| Compound | Space group | observed | Method | Remark | Result |
|---|---|---|---|---|---|
| KAc2NpO6(O2) | P2/m | - | HSE06 | - | theoretical E<sub>g</sub>^dir 2.41 eV; theoretical energy gap including spin-orbit interaction 2.25 eV; theoretical minimum direct band gap with spin-orbit coupling 2.26 eV |
| Cs<sub>2</sub>RbMgH<sub>5</sub> | Immm | - | HSE06 | - | theoretical E<sub>g</sub>^dir 3.35 eV; theoretical energy gap including spin-orbit interaction 3.09 eV |
| Cs<sub>2</sub>PuCl<sub>4</sub> | I4/mmm | - | HSE06 | - | theoretical E<sub>g</sub>^dir 0.88 eV |
| RhF<sub>4</sub> (rhodium(IV) fluoride) | Fdd2 | - | HSE06 | - | theoretical E<sub>g</sub>^dir 2.08 eV |
| C<sub>7</sub>H<sub>13</sub>N<sub>3</sub>O<sub>3</sub> | P2<sub>1</sub> | - | HSE06 | - | theoretical E<sub>g</sub>^dir 6.34 eV; theoretical energy gap including spin-orbit interaction 6.32 eV |
| SrCu<sub>4</sub>S<sub>3</sub> | Cmcm | - | HSE06 | - | theoretical E<sub>g</sub>^dir 1.23 eV; theoretical energy gap including spin-orbit interaction 0.89 eV |
| CsRbRu2S4 | Cm | - | HSE06 | - | theoretical E<sub>g</sub>^dir 1.22 eV |
| Cs<sub>3</sub>MoF<sub>7</sub> | P4/mbm | - | HSE06 | - | theoretical E<sub>g</sub>^dir 2.30 eV |
| AgGaTe<sub>3</sub> | C2/c | - | HSE06 | - | theoretical E<sub>g</sub>^dir 0.48 eV; theoretical energy gap including spin-orbit interaction 0.39 eV; theoretical minimum direct band gap with spin-orbit coupling 0.48 eV |
| Mo2(PO4)3 | P-1 | - | HSE06 | - | theoretical E<sub>g</sub>^dir 1.68 eV |
| Mn2TiO6 | C2/m | - | HSE06 | - | theoretical E<sub>g</sub>^dir 3.73 eV |
| Na<sub>3</sub>Al(HPO<sub>4</sub>)(PO<sub>4</sub>)(OH) | C2/m | - | HSE06 | - | theoretical E<sub>g</sub>^dir 6.48 eV; theoretical energy gap including spin-orbit interaction 6.48 eV |
| Ba<sub>2</sub>MgMoO<sub>6</sub> | Fm-3m | band gap = 2.7 eV (powder, diffuse reflectance) | HSE06 | - | theoretical E<sub>g</sub>^dir 3.51 eV; theoretical energy gap including spin-orbit interaction 3.45 eV |
| RbScF4 | Cmcm | - | HSE06 | - | theoretical E<sub>g</sub>^dir 8.58 eV; theoretical energy gap including spin-orbit interaction 8.53 eV |
| TbCrO<sub>4</sub> (terbium chromate(V)) | I4<sub>1</sub>22 | - | HSE06 | 4f levels left out | theoretical E<sub>g</sub>^dir 2.31 eV |
| CdZnIn<sub>4</sub>O<sub>8</sub> | R3m | - | HSE06 | - | theoretical E<sub>g</sub>^dir 2.06 eV; theoretical energy gap including spin-orbit interaction 2.05 eV |
| GdAuSe<sub>2</sub> | P-42<sub>1</sub>m | - | HSE06 | - | theoretical E<sub>g</sub>^dir 1.10 eV; theoretical energy gap including spin-orbit interaction 1.09 eV |
| Sr<sub>2</sub>CeSnO<sub>6</sub> | P2<sub>1</sub>/c | - | HSE06 | - | theoretical E<sub>g</sub>^dir 4.28 eV; theoretical energy gap including spin-orbit interaction 4.17 eV; theoretical minimum direct band gap with spin-orbit coupling 4.17 eV |
| Ba<sub>6</sub>N<sub>3</sub>Br<sub>2</sub>Cl | C2/m | - | HSE06 | - | theoretical E<sub>g</sub>^dir 1.90 eV; theoretical energy gap including spin-orbit interaction 1.89 eV |
| CsRbTlF3 | P21/m | - | HSE06 | - | theoretical E<sub>g</sub>^dir 4.61 eV; theoretical energy gap including spin-orbit interaction 4.26 eV; theoretical minimum direct band gap with spin-orbit coupling 4.53 eV |
| BaGeMoO5 | C2/c | - | HSE06 | - | theoretical E<sub>g</sub>^dir 1.23 eV |
| Fr<sub>2</sub>NaGa<sub>3</sub>F<sub>12</sub> | R-3m | - | HSE06 | - | theoretical E<sub>g</sub>^dir 7.94 eV; theoretical energy gap including spin-orbit interaction 7.74 eV; theoretical minimum direct band gap with spin-orbit coupling 7.79 eV |
| Ba<sub>3</sub>ScRhO<sub>6</sub> | R-3c | - | HSE06 | - | theoretical E<sub>g</sub>^dir 4.08 eV; theoretical energy gap including spin-orbit interaction 4.03 eV |
| PbTi(PO<sub>4</sub>)<sub>2</sub> | C2/c | - | HSE06 | - | theoretical E<sub>g</sub>^dir 4.25 eV; theoretical energy gap including spin-orbit interaction 4.22 eV; theoretical minimum direct band gap with spin-orbit coupling 4.23 eV |
| K3NiPd2O6 | C2/m | - | r²SCAN+U | - | theoretical E<sub>g</sub>^dir 0.09 eV |
| ordered Sn<sub>0.5</sub>Ge<sub>0.5</sub>Se | P2<sub>1</sub>/m | - | HSE06 | - | theoretical E<sub>g</sub>^dir 0.21 eV; theoretical energy gap including spin-orbit interaction 0.17 eV; theoretical minimum direct band gap with spin-orbit coupling 0.18 eV |
| ZnIn<sub>2</sub>TiO<sub>6</sub> | R3 | - | HSE06 | - | theoretical E<sub>g</sub>^dir 4.20 eV; theoretical energy gap including spin-orbit interaction 4.00 eV |
| K<sub>2</sub>Y<sub>4</sub>Cu<sub>4</sub>S<sub>9</sub> | C2/m | - | HSE06 | - | theoretical E<sub>g</sub>^dir 2.02 eV; theoretical energy gap including spin-orbit interaction 1.82 eV |
| C8H14N4O4S2Zn | C2/c | - | HSE06 | - | theoretical E<sub>g</sub>^dir 3.82 eV; theoretical energy gap including spin-orbit interaction 3.79 eV |
| Ca<sub>2</sub>ScIrO<sub>6</sub> | P2<sub>1</sub>/c | - | HSE06 | - | theoretical E<sub>g</sub>^dir 1.02 eV |
| MnAl2SeS3 | P1 | - | HSE06 | - | theoretical E<sub>g</sub>^dir 3.76 eV |
| Li3MoCl6 | P-31c | - | HSE06 | - | theoretical E<sub>g</sub>^dir 4.06 eV |